First-principles data

Q: What does revPBE give for GaSc2YN4 (I4/mmm) (using the YSc2InN4 cell parameters)?
A: The calculated Eg (direct) is 0.687 eV.

Task: estimate the HSE06@PBE result for GeC5Si2 (Cm) (-2% uniaxial strain along [100]).
Answer: calculated Eg (direct) 2.769 eV

Task: estimate the HSE06@PBE result for AlGa3N4 (Cm) ((010)-plane biaxial strain: -1%).
Answer: calculated Eg (direct) 3.596 eV
In experiments on AlGa3N4 (alloy, P63mc), the band gap is 3.95 eV (film, 106 nm, 300 K, spectroscopic ellipsometry).

Q: What does DFT (PBEsol) give for HfSnO4 (Pmn2_1)?
A: The calculated Eg (direct) is 2.284 eV.

Q: What does HSE06@PBE give for SiO2 (P6322) (-1.2% biaxial strain in the (10-10) plane)?
A: The calculated Eg (direct) is 7.336 eV.
As measured, unstrained SiO2 (P42/mnm) has an optical gap of 8.75 eV (single crystal, 290 K, optical absorption threshold).

Q: What does PBE0@PBE give for AlBNAs (P-6m2) (using the GaBNAs cell parameters)?
A: The calculated Eg (direct) is 1.605 eV.

Task: estimate the HSE06@PBE result for KCsCl2 (R-3m) (pressure: 4 GPa).
Answer: calculated Eg (direct) 6.761 eV

Task: estimate the r²SCAN+rVV10 result for Sb2SeTe2 (R3m).
Answer: calculated Eg (direct) 0.541 eV
Experimentally, Sb2SeTe2 (alloy, R-3m) has a band gap of 0.38 eV (4.2 K, infrared transmission).